Computed values

Task: estimate the HSE06 result for Fr2AsOCl4F (I4mm).
Answer: calculated band gap 3.39 eV

Q: What does HSE06 give for orthorhombic Al4NP2As (#25) (-0.5% axial strain in the [001] direction)?
A: The calculated band gap is 1.59 eV.

Q: What does LDA give for triclinic SrCuAgPbSSe3 (#1) (remark: doubtful: the gap is so narrow that the bands may be crossed or inverted)?
A: The calculated band gap is 0.08 eV.

Task: estimate the DD-RSH-CAM result for tetragonal ZnInAlS4 (#82).
Answer: calculated band gap 3.93 eV

Task: estimate the HSE06 result for LuSi2NbO8 (I-4).
Answer: calculated band gap 4.27 eV

Task: estimate the TASK result for tetragonal BaWS4 (#88).
Answer: calculated band gap 2.15 eV

Q: What does sX-LDA give for tetragonal Mg2ScPd3 (#123) (+3% strain along the [110] axis, no transverse cell relaxation)?
A: The calculated band gap is 0.00 eV.

Q: What does PBEsol give for rhombohedral In2CO (#166)?
A: The calculated band gap is 0.00 eV.

Q: What does TM give for cubic LiGaC (#216)?
A: The calculated band gap is 0.86 eV.

Q: What does GFN1-xTB (tight binding) give for GeSi7 (Pmm2)?
A: The calculated band gap is 0.32 eV.

Q: What does DD-r2SCANH give for monoclinic MgSiP2 (#8)?
A: The calculated band gap is 1.19 eV.
Measurements on MgSiP2 (chalcopyrite, I-42d) find a band gap of 2.34 eV (UV-vis-NIR transmittance).

Q: What does HSE06 give for tetragonal GeO (#129)?
A: The calculated band gap is 2.69 eV.

Task: estimate the HSE06 result for Ti3VC2Sb2 (P3m1).
Answer: calculated band gap 0.00 eV

Q: What does r2SCAN give for rhombohedral MgCN2 (#166) (under biaxial strain of +1% in the (0001) plane)?
A: The calculated band gap is 4.37 eV.

Q: What does PBEsol give for MgScPdIn (F-43m)?
A: The calculated band gap is 0.00 eV.

Task: estimate the M08-SO result for delafossite AgInO2 (R-3m) (+0.8% biaxial strain in the (11-20) plane) (remark: doubtful: the step to a band edge, which was taken from another method's bands, may not hold here).
Answer: calculated band gap 4.40 eV
Measurements on unstrained AgInO2 (R-3m) find a band gap of 2.0 eV.

Q: What does PBEsol+D3 give for InAlN2 (P3m1)?
A: The calculated band gap is 0.96 eV.
When Al0.5In0.5N (alloy, wurtzite, P63mc) is measured, the optical gap is 2.56 eV (film, sputtered on sapphire, degenerate n-type 10^20-10^21 cm-3, Burstein-Moss shifted).

Q: What does TPSSh give for r-BN?
A: The calculated band gap is 5.00 eV.
When it is measured, the optical gap is 5.95 eV (3-layer polytype, 8 K, micro-photoluminescence).

Q: What does HISS give for orthorhombic CdMnTe2 (#25) (using the CdZnTe2 cell parameters)?
A: The calculated band gap is 2.04 eV.
In experiments on unstrained CdMnTe2 (alloy, F-43m), the band gap is 2.1 eV (293 K, optical absorption edge).

Q: What does vdW-DF-cx give for zinc-blende CdS (+1% axial strain in the [001] direction)?
A: The calculated band gap is 1.00 eV.
When unstrained CdS (sphalerite, F-43m) is measured, the band gap is 2.42 eV (298 K).

Task: estimate the r2SCAN+D3(BJ) result for trigonal Zn3Ga3Si2TaO14 (#150).
Answer: calculated band gap 3.48 eV

Task: estimate the HSE06 result for rhombohedral BaB2TiO6 (#148) (using the BaB2HfO6 cell parameters).
Answer: calculated band gap 3.92 eV

Q: What does HSE06 give for InGa3P4 (P-43m) (on the lattice of InGa3As4)?
A: The calculated band gap is 1.33 eV.

Task: estimate the evGW0@r2SCAN result for PdP2 (C2/c) (-2.4% uniaxial strain along [001], other dimensions held).
Answer: calculated band gap 0.63 eV
Experiment gives unstrained PdP2 (C2/c) a band gap of 0.65 eV.